DFT results

Formula	Symmetry	Case	Method	Result	experiment
ZrTi3N4	Pmmm	Bi-on-Ti substitution (site 1 of 2), substitution level 1/12	DFT (r2SCAN)	density of states N(E) averaged over approximately EF ± 0.4 eV 0.355 states/eV per atom	-
Mg3CuAl3Ge2	P31m	neutral Al vacancy, supercell size: 27 atoms	DFT (r2SCAN)	density of states N(E) averaged over approximately EF ± 0.4 eV 0.246 states/eV per atom	-
TaCo2Al	Fm-3m	-	HSE03	density of states N(E) averaged over approximately EF ± 0.4 eV 0.214 states/eV per atom; spin polarization near the Fermi level 44.95 %; largest atomic spin magnetic moment 1.371 Bohr magnetons	ordered moment 0.75 μB (for Co)
purple plague (AuAl2)	Fm-3m	-	DFT (LDA)	density of states N(E) averaged over approximately EF ± 0.4 eV 0.294 states/eV per atom	-
ZrGa2-type TiAl2	-	Pt-on-Al substitution (site 1 of 3), substitution level 1/24	r2SCAN+SOC	density of states N(E) averaged over approximately EF ± 0.4 eV 0.461 states/eV per atom	-
Hf3Ta3NbC7	P1	neutral Ta vacancy (site 3 of 3), supercell size: 28 atoms	DFT (r2SCAN)	density of states N(E) averaged over approximately EF ± 0.4 eV 0.207 states/eV per atom	-
Sc4GeCBi	P21/m	-	MS-B86bl	density of states N(E) averaged over approximately EF ± 0.4 eV 0.600 states/eV per atom	-
Ag2RhAu	Cmmm	-	AM05	density of states N(E) averaged over approximately EF ± 0.4 eV 0.837 states/eV per atom; spin polarization near the Fermi level -18.53 %; largest atomic spin magnetic moment 0.517 Bohr magnetons	-
Ni3Bi2Se2	I213	S substituting for Se, 1 in 8	DFT (PBEsol)	density of states N(E) averaged over approximately EF ± 0.4 eV 0.377 states/eV per atom	-
La2Ir4GaSi3	C222	Ca substituting for La, 1 in 6	DFT (r2SCAN)	density of states N(E) averaged over approximately EF ± 0.4 eV 0.491 states/eV per atom	-
Ta3Mn	P4/mmm	Hf substituting for Ta (13-fold site), 1 in 24	optB88-vdW	density of states N(E) averaged over approximately EF ± 0.4 eV 0.748 states/eV per atom	-
La6Sb2AsTe3	P-1	neutral Te-on-Sb antisite defect, supercell size: 36 atoms	hybrid DFT (HSE06)	density of states N(E) averaged over approximately EF ± 0.4 eV 0.366 states/eV per atom	-
Y3GeTe2	P-3m1	-	WC	density of states N(E) averaged over approximately EF ± 0.4 eV 0.345 states/eV per atom	-
PdZn7	Fm-3m	-	optB88-vdW	density of states N(E) averaged over approximately EF ± 0.4 eV 0.276 states/eV per atom	-
V3CrMn	C2/c	Re-on-Mn substitution, substitution level 1/6	DFT (PBEsol)	density of states N(E) averaged over approximately EF ± 0.4 eV 0.771 states/eV per atom	-
Ag3Cu2Al3	R3m	Ga-on-Al substitution (next to 9 Al and 3 Cu), substitution level 1/12	DFT (PBEsol)	density of states N(E) averaged over approximately EF ± 0.4 eV 0.276 states/eV per atom	-
Sr2Pt4GaAl3	C222	K-on-Sr substitution, substitution level 1/6	DFT (PBEsol)	density of states N(E) averaged over approximately EF ± 0.4 eV 0.449 states/eV per atom	-
NbFe2	Fd-3m	Zn-on-Fe substitution, substitution level 1/16	DFT (r2SCAN)	density of states N(E) averaged over approximately EF ± 0.4 eV 1.010 states/eV per atom; spin polarization near the Fermi level 26.67 %; largest atomic spin magnetic moment 2.458 Bohr magnetons	-
La6Pd3PtGe4	C2	-	DFT (PBEsol)	density of states N(E) averaged over approximately EF ± 0.4 eV 0.865 states/eV per atom; energy relative to the composition-weighted average of La3Pd2Ge2 and La3Pt2Ge2 in their Immm forms 0.617 meV atom⁻¹	-
Y6Zn5Al	Cmmm	-	hybrid DFT (HSE06)	density of states N(E) averaged over approximately EF ± 0.4 eV 0.612 states/eV per atom	-
YNiGe	Pnma	-	DFT (r2SCAN)	density of states N(E) averaged over approximately EF ± 0.4 eV 0.538 states/eV per atom	-
Nb3Mo2	I4/mmm	-	AM05	density of states N(E) averaged over approximately EF ± 0.4 eV 0.840 states/eV per atom	-
Ba4PoI4	C2/m	-	WC	density of states N(E) averaged over approximately EF ± 0.4 eV 0.541 states/eV per atom	-
VRh2Ga	I4/mmm	-	DFT (r2SCAN)	density of states N(E) averaged over approximately EF ± 0.4 eV 0.616 states/eV per atom; spin polarization near the Fermi level 45.88 %; largest atomic spin magnetic moment 0.844 Bohr magnetons	-